{"compound": "orthorhombic Pd2InP", "space_group": "No. 31", "method": "r2SCAN meta-GGA", "density [g/cm³]": 8.826, "mean distance to the nearest neighbour [Å]": 2.507, "lattice constant a [Å]": 3.433, "lattice constant b [Å]": 6.363, "lattice constant c [Å]": 6.177, "mean distance from the P site to its 6 nearest neighbours [Å]": 2.489}
{"compound": "trigonal InGa2BAs4", "space_group": "No. 156", "method": "r2SCAN meta-GGA", "density [g/cm³]": 5.366, "mean distance to the nearest neighbour [Å]": 2.343, "lattice constant a [Å]": 3.920, "lattice constant c [Å]": 13.13, "mean distance from the As site to its first shell of neighbours [Å]": 2.400}
{"compound": "trigonal PbMgSSe", "space_group": "No. 156", "method": "GGA-PBE", "density [g/cm³]": 5.902, "mean distance to the nearest neighbour [Å]": 2.784, "lattice constant a [Å]": 3.997, "lattice constant c [Å]": 6.964, "mean distance from the Mg site to its 6 nearest neighbours [Å]": 2.741}
{"compound": "trigonal NbMoN2", "space_group": "No. 164", "system": "P-3m1 order with 62% unlike pairs", "method": "GGA-PBE", "density [g/cm³]": 8.604, "mean distance to the nearest neighbour [Å]": 2.200, "lattice constant a [Å]": 5.796, "lattice constant c [Å]": 5.754}
{"compound": "trigonal Al8Se5S3", "space_group": "No. 156", "method": "PBE+D3(BJ)", "density [g/cm³]": 3.146, "mean distance to the nearest neighbour [Å]": 2.400, "lattice constant a [Å]": 3.662, "lattice constant c [Å]": 32.13, "mean distance from the Al site to its 4 nearest neighbours [Å]": 2.442}
{"compound": "monoclinic Pb4GeSn3", "space_group": "No. 3", "method": "r2SCAN meta-GGA", "density [g/cm³]": 7.086, "mean distance to the nearest neighbour [Å]": 2.806, "lattice constant a [Å]": 6.619, "lattice constant b [Å]": 6.659, "lattice constant c [Å]": 6.686, "β of the conventional cell [°]": 90.20}
{"compound": "trigonal B2NSb", "space_group": "No. 164", "method": "rev-vdW-DF2", "density [g/cm³]": 5.555, "mean distance to the nearest neighbour [Å]": 2.124, "lattice constant a [Å]": 2.819, "lattice constant c [Å]": 6.836, "mean distance from the Sb site to its 6 nearest neighbours [Å]": 2.819}
{"compound": "cubic Ca6ZrO8", "space_group": "No. 225", "method": "GGA-PBEsol", "density [g/cm³]": 3.559, "mean distance to the nearest neighbour [Å]": 2.251, "lattice constant a [Å]": 9.502, "mean distance from the Zr site to its 6 nearest neighbours [Å]": 2.108}
{"compound": "orthorhombic TaNbSe5", "space_group": "No. 25", "method": "r2SCAN meta-GGA", "density [g/cm³]": 4.736, "mean distance to the nearest neighbour [Å]": 2.385, "lattice constant a [Å]": 4.754, "lattice constant b [Å]": 15.27, "lattice constant c [Å]": 6.461, "mean distance from the Se site to its first shell of neighbours [Å]": 2.639}
{"compound": "tetragonal TiWO5", "space_group": "No. 107", "method": "r2SCAN meta-GGA", "density [g/cm³]": 4.244, "mean distance to the nearest neighbour [Å]": 1.849, "lattice constant a [Å]": 5.145, "lattice constant c [Å]": 9.216, "mean distance from the Ti site to its 5 nearest neighbours [Å]": 1.887}
{"compound": "orthorhombic AlGaZnO4", "space_group": "No. 74", "method": "GGA-PBEsol", "density [g/cm³]": 5.394, "mean distance to the nearest neighbour [Å]": 1.937, "lattice constant a [Å]": 5.774, "lattice constant b [Å]": 5.849, "lattice constant c [Å]": 8.243, "mean distance from the Al site to its 6 nearest neighbours [Å]": 1.928}
{"compound": "trigonal SnBrI", "space_group": "No. 156", "method": "rev-vdW-DF2", "density [g/cm³]": 4.838, "mean distance to the nearest neighbour [Å]": 3.080, "lattice constant a [Å]": 4.410, "lattice constant c [Å]": 6.633, "mean distance from the Sn site to its 6 nearest neighbours [Å]": 3.107}
{"compound": "B11 TiAu", "space_group": "No. 129", "method": "GGA-PBEsol", "density [g/cm³]": 12.39, "mean distance to the nearest neighbour [Å]": 2.701, "lattice constant a [Å]": 3.304, "lattice constant c [Å]": 6.010, "mean distance from the Au site to its 9 nearest neighbours [Å]": 2.808, "experiment": "a = 3.335, c = 6.028 Å"}
{"compound": "hcp Ti", "method": "GGA-PBE", "density [g/cm³]": 4.595, "mean distance to the nearest neighbour [Å]": 2.874, "lattice constant a [Å]": 2.933, "lattice constant c [Å]": 4.645, "mean distance from the Ti site to its 12 nearest neighbours [Å]": 2.903, "experiment": "density 4.55 g/cm³ (printed as specific gravity), a = 2.95, c = 4.71 Å (hcp)"}
{"compound": "α-cristobalite-like CO2", "method": "GGA-PBE", "density [g/cm³]": 3.111, "mean distance to the nearest neighbour [Å]": 1.380, "lattice constant a [Å]": 4.075, "lattice constant c [Å]": 5.659, "mean distance from the C site to its 4 nearest neighbours [Å]": 1.405, "experiment": "CO2 (cubic, Pa-3): density 1.56 g/cm³ (194 K)"}
{"compound": "MoO3", "space_group": "Cmcm", "method": "rev-vdW-DF2", "density [g/cm³]": 4.695, "mean distance to the nearest neighbour [Å]": 1.802, "lattice constant a [Å]": 3.768, "lattice constant b [Å]": 14.43, "lattice constant c [Å]": 3.747, "shortest distance from Mo to another atom [Å]": 1.679, "experiment": "MoO3 (orthorhombic, Pnma): density 4.69 g/cm³"}
{"compound": "Ba2TiPbO6", "space_group": "P4/mmm", "method": "GGA-PBE", "density [g/cm³]": 7.024, "mean distance to the nearest neighbour [Å]": 2.207, "lattice constant a [Å]": 4.206, "lattice constant c [Å]": 8.363, "mean distance from the Pb site to its 6 nearest neighbours [Å]": 2.153}
{"compound": "PbRuSb2", "space_group": "R3m", "system": "at 4 GPa", "method": "GGA-PBEsol", "density [g/cm³]": 9.651, "mean distance to the nearest neighbour [Å]": 2.740, "mean distance from the Sb site to its first shell of neighbours [Å]": 2.660}
{"compound": "CuTlO2", "space_group": "R-3m", "method": "GGA-PBEsol", "density [g/cm³]": 10.32, "mean distance to the nearest neighbour [Å]": 2.232, "lattice constant a [Å]": 3.247, "lattice constant c [Å]": 15.86, "mean distance from the Cu site to its 6 nearest neighbours [Å]": 2.161}
{"compound": "rhombohedral PbSi3C2Ge2", "space_group": "No. 160", "method": "GGA-PBEsol", "density [g/cm³]": 5.906, "mean distance to the nearest neighbour [Å]": 2.152, "lattice constant a [Å]": 3.162, "lattice constant c [Å]": 44.90, "mean distance from the Pb site to its first shell of neighbours [Å]": 2.425}
{"compound": "tetragonal Ti2NbMoAl12", "space_group": "No. 123", "method": "GGA-PBEsol", "density [g/cm³]": 4.112, "mean distance to the nearest neighbour [Å]": 2.688, "lattice constant a [Å]": 3.801, "lattice constant c [Å]": 17.01, "mean distance from the Nb site to its 12 nearest neighbours [Å]": 2.812}
{"compound": "rhombohedral La4Hf3O12", "space_group": "No. 148", "method": "GGA-PBE", "density [g/cm³]": 8.096, "mean distance to the nearest neighbour [Å]": 2.144, "lattice constant a [Å]": 5.817, "lattice constant c [Å]": 26.94, "mean distance from the Hf site to its 6 nearest neighbours [Å]": 2.098}
{"compound": "SrFe2Bi2", "space_group": "I4/mmm", "method": "GGA-PBEsol", "density [g/cm³]": 8.814, "mean distance to the nearest neighbour [Å]": 2.826, "lattice constant a [Å]": 3.733, "lattice constant c [Å]": 16.69, "mean distance from the Bi site to its 4 nearest neighbours [Å]": 2.701}
{"compound": "Ni2PAs", "space_group": "Amm2", "system": "Amm2 order with 50% unlike pairs", "method": "GGA-PBEsol", "density [g/cm³]": 7.122, "mean distance to the nearest neighbour [Å]": 2.323, "lattice constant a [Å]": 4.910, "lattice constant b [Å]": 3.490, "lattice constant c [Å]": 18.23}